First-principles data

PBEsol gives w-BN (space group P63mc) (-1.6% biaxial strain in the (11-20) plane) a volume of 6 A^3/atom. As measured, unstrained BN (F-43m) has a volume of 5.91 Å³/atom (diffraction).
PET-OMAD-S (machine-learned potential) gives Ti2HfCN2 (space group P3m1) (+2% uniaxial strain along [0001]) a volume of 10 A^3/atom.